Simulation summary

Formula	Symmetry	Case	experiment	Method	Remark	Maximum zone-center phonon frequency (no LO-TO splitting) [cm^-1]
Y₂InN₃	P3̄m1	under an applied pressure of 10 GPa	-	r2SCAN meta-GGA	without LO-TO splitting	611
2H-SiC	P63mc	+2% biaxial strain in the (0001) plane, other dimensions held	unstrained SiC (3C (zinc blende), F-43m): highest zone-centre phonon = 797.5 cm⁻¹ (292 K, FTIR reflectance)	DFT (PBEsol)	without LO-TO splitting	803
BeCd₂S₂Se	P3m1	-	-	PET-OMAD-S (machine-learned potential)	without LO-TO splitting	589
InGaAlSb3	P3m1	+1% biaxial strain in the (0001) plane	-	DFT (PBE)	without LO-TO splitting	299
Pb₂ZrSnO₆	P4/mmm	-	-	SevenNet-0 (machine-learned potential)	without LO-TO splitting	717
RbK2Mn2F7	I4/mmm	+1.5% biaxial strain in the (001) plane, other dimensions held	-	MACE-MPA-0 (machine-learned potential)	not the ground state; without LO-TO splitting	365
CdZn₄SSe₄	Imm2	-	-	r2SCAN+D3(BJ)	without LO-TO splitting	301
wurtzite InAs	-	-	InAs (P63mc): highest zone-centre phonon = 217.2 cm⁻¹ (nanostructure, 78 K, Raman scattering)	PET-OMat-S (machine-learned potential)	without LO-TO splitting	199
trigonal Te	P3₂21	+1.2% strain applied along the [0001] axis	unstrained Te (P3121): highest zone-centre phonon = 141.2 cm⁻¹ (powder, Raman)	DFT (PBE)	without LO-TO splitting	127
W₃MoSe₄Te₄	Pmm2	-	-	PET-MAD-S 1.6+D3(BJ) (machine-learned potential)	without LO-TO splitting	315
PtNiCu₆	P4/mmm	-	-	PET-OMat-S (machine-learned potential)	without LO-TO splitting	248
LaRh₂InSn	I4mm	-	-	MACE-MPA-0 (machine-learned potential)	without LO-TO splitting	202